Calculated properties

Within HSE06, In substituting for Si in MgSiO3 post-perovskite (Cmcm) (1 in 12) is found to have a computed max. energy gap near EF of 6.119 eV, a computed HOMO-LUMO energy gap ΔEHL of 0.000 eV, a total spin moment per cell of 1 Bohr magnetons and a largest atomic spin magnetic moment of 0.062 Bohr magnetons. In experiments on undoped MgSiO3 (enstatite, Pbca), the band gap is 8.8 eV (300 K, normal-incidence specular reflectance). Within HSE06, Sb substituting for Pb (site 3 of 8) in Pb8S5Se3 (P1) (1 in 16) (remark: doubtful: this method may have relaxed the cell to another structure than the given one) is found to have a computed max. energy gap near EF of 0.882 eV. Nitrogen replacing oxygen (N_O) in LaZrSbO6 (P312) (N doping level: 5.56%) was studied in BLYP (remark: doubtful), where its computed max. energy gap near EF equals 1.650 eV. PbFe2P4O14 (P-1) was studied in LDA (remark: not the ground state), where its computed max. energy gap near EF equals 0.612 eV and its computed HOMO-LUMO energy gap ΔEHL equals 0.612 eV. Within PBEsol, gallium replacing germanium (Ga_Ge) (site 4 of 6) in Ge5Si (C2) (1 of 40 replaced) is found to have a computed max. energy gap near EF of 0.446 eV and a computed HOMO-LUMO energy gap ΔEHL of 0.000 eV. Within LDA, a neutral hydrogen interstitial (H_i) in W2VReS8 (Imm2) (cell size N_atoms = 24) is found to have a computed max. energy gap near EF of 0.408 eV and a computed HOMO-LUMO energy gap ΔEHL of 0.000 eV. Within WC, neutral interstitial phosphorus (P_i) in InAl3P2As2 (Pm) (cell size N_atoms = 32) (remark: doubtful) is found to have a computed max. energy gap near EF of 0.220 eV. A neutral cadmium vacancy defect (v_Cd) (site 5 of 5) in Mg2Cd5STe6 (Cm) (cell size N_atoms = 28) was studied in HSE06 (remark: doubtful: the moment doesn't fit the electron count, so bands are partly filled on this k-mesh), where its computed max. energy gap near EF equals 1.236 eV, its computed HOMO-LUMO energy gap ΔEHL equals 0.000 eV, its total spin moment per cell equals 1.5 Bohr magnetons and its largest atomic spin magnetic moment equals 0.267 Bohr magnetons. Sulfur replacing oxygen (S_O) (next to 6 Ba) in Ba3NiO4 (R-3c) (1 of 16 replaced) was studied in r2SCAN+rVV10, where its computed max. energy gap near EF equals 1.326 eV and its computed HOMO-LUMO energy gap ΔEHL equals 1.326 eV. SrBi2TiO6 (R3) was studied in r2SCANh, where its computed max. energy gap near EF equals 4.004 eV and its computed HOMO-LUMO energy gap ΔEHL equals 4.004 eV. A neutral sulfur vacancy defect (v_S) in Zn4SSe3 (P-43m) (cell size N_atoms = 32) was studied in r2SCAN+D4, where its computed max. energy gap near EF equals 2.315 eV and its computed HOMO-LUMO energy gap ΔEHL equals 2.315 eV. Within DD-r2SCANH, Al5P4As (Cm) is found to have a computed max. energy gap near EF of 2.513 eV and a computed HOMO-LUMO energy gap ΔEHL of 2.513 eV. tetragonal WO3 (P4/ncc) was studied in HSE06, where its computed max. energy gap near EF equals 2.352 eV and its computed HOMO-LUMO energy gap ΔEHL equals 2.352 eV. As measured, WO3 (monoclinic, P21/c) has a band gap of 2.8 eV. Lithium on a lattice site (Li_Ge) in diamond-cubic Ge (Li doping level: 3.12%) was studied in HSE06, where its computed max. energy gap near EF equals 0.232 eV and its computed HOMO-LUMO energy gap ΔEHL equals 0.000 eV. Within LDA+U, mercury replacing gallium (Hg_Ga) in delafossite CuGaO2 (R-3m) (Hg doping level: 14.3%) is found to have a computed max. energy gap near EF of 0.607 eV and a computed HOMO-LUMO energy gap ΔEHL of 0.000 eV. In the lab, undoped CuGaO2 (R-3m) shows a band gap of 2.55 eV (powder, optical absorption). Within r2SCAN, a neutral indium-on-aluminum antisite (In_Al) in CuInAl4O8 (F-43m) (cell size N_atoms = 56) is found to have a computed max. energy gap near EF of 0.471 eV and a computed HOMO-LUMO energy gap ΔEHL of 0.471 eV. Within LDA, InCdTiCl6 (P312) is found to have a computed max. energy gap near EF of 1.460 eV and a computed HOMO-LUMO energy gap ΔEHL of 0.032 eV. Cadmium replacing zinc (Cd_Zn) in wurtzite-stannite Cu2ZnSiSe4 (Cd doping level: 25%) was studied in HSE06, where its computed max. energy gap near EF equals 1.653 eV and its computed HOMO-LUMO energy gap ΔEHL equals 1.653 eV. As measured, undoped Cu2ZnSiSe4 (wurtz-stannite, Pmn21) has a band gap of 2.2 eV (300 K, indirect). Within evGW0@r2SCAN, platinum replacing nickel (Pt_Ni) in 2H-BaNiO3 (P63/mmc) (1 of 6 replaced) is found to have a computed max. energy gap near EF of 3.309 eV and a computed HOMO-LUMO energy gap ΔEHL of 3.309 eV. Within DD-r2SCANH, Ti substituting for Bi in AgP2BiS6 (P-1) (1 in 4) is found to have a computed max. energy gap near EF of 2.419 eV, a computed HOMO-LUMO energy gap ΔEHL of 2.419 eV, a total spin moment per cell of 1 Bohr magnetons and a largest atomic spin magnetic moment of 0.887 Bohr magnetons. Measurements on undoped AgP2BiS6 (P-1) find a band gap of 1.7 eV (powder, 295 K, diffuse reflectance). Within B3LYP, hafnium replacing titanium (Hf_Ti) in ramsdellite TiO2 (1 of 8 replaced) is found to have a computed max. energy gap near EF of 4.470 eV and a computed HOMO-LUMO energy gap ΔEHL of 4.470 eV. Experiment gives undoped TiO2 (anatase, I41/amd) a band gap of 3.2 eV. Within HISS, niobium replacing vanadium (Nb_V) in Ca3V2O8 (C2/m) (1 of 8 replaced) is found to have a computed max. energy gap near EF of 6.038 eV and a computed HOMO-LUMO energy gap ΔEHL of 6.038 eV. When undoped Ca3V2O8 (R3c) is measured, the optical gap is 3.5 eV (fundamental absorption boundary, optical absorption). Magnesium replacing silver (Mg_Ag) in Ag2SnSSe2 (Cm) (1 of 12 replaced) was studied in r2SCAN+SOC, where its computed max. energy gap near EF equals 0.219 eV and its computed HOMO-LUMO energy gap ΔEHL equals 0.000 eV. Antimony replacing selenium (Sb_Se) (site 1 of 4) in MgCd3Se4 (P3m1) (1 of 16 replaced) was studied in PBEsol (remark: doubtful: the moment doesn't fit the electron count, so bands are partly filled on this k-mesh), where its computed max. energy gap near EF equals 0.270 eV and its computed HOMO-LUMO energy gap ΔEHL equals 0.000 eV. Within HSE06, magnesium replacing gallium (Mg_Ga) (site 2 of 3) in Ga2AlSb3 (Pmm2) (Mg doping level: 25%) is found to have a computed max. energy gap near EF of 0.251 eV and a computed HOMO-LUMO energy gap ΔEHL of 0.000 eV. Within HSE06, an atomically thin sheet of Sc2Bi2Sb2Te9 is found to have a computed max. energy gap near EF of 1.402 eV and a computed HOMO-LUMO energy gap ΔEHL of 1.402 eV. Within DSH, In4Ga2P5As (Pm) is found to have a computed max. energy gap near EF of 1.447 eV and a computed HOMO-LUMO energy gap ΔEHL of 1.447 eV. Neutral interstitial oxygen (O_i) in Lu2ScAlO6 (R3) (cell size N_atoms = 40) was studied in HSE06, where its computed max. energy gap near EF equals 5.696 eV and its computed HOMO-LUMO energy gap ΔEHL equals 5.696 eV. Within HSE06, Cd substituting for In in Cu2InGaTe4 (I-42m) (1 in 4) is found to have a computed max. energy gap near EF of 0.764 eV and a computed HOMO-LUMO energy gap ΔEHL of 0.000 eV. Measurements on Cu2InGaTe4 (alloy, I-42d) find a band gap of 1.27 eV (film, optical absorption). Within HSE03, Ge substituting for P in CsNaPH (P3m1) (16.7% Ge) is found to have a computed max. energy gap near EF of 0.403 eV, a total spin moment per cell of 1 Bohr magnetons and a largest atomic spin magnetic moment of 0.279 Bohr magnetons. Within TASK, a neutral xenon interstitial (Xe_i) in Li10N3Br (P-6m2) (cell size N_atoms = 28) is found to have a computed max. energy gap near EF of 2.216 eV and a computed HOMO-LUMO energy gap ΔEHL of 2.216 eV. Within r2SCAN+D4, a neutral B-on-Al antisite (site 1 of 2) in InAl2B2As5 (P1) (30-atom cell) is found to have a computed max. energy gap near EF of 0.617 eV and a computed HOMO-LUMO energy gap ΔEHL of 0.617 eV.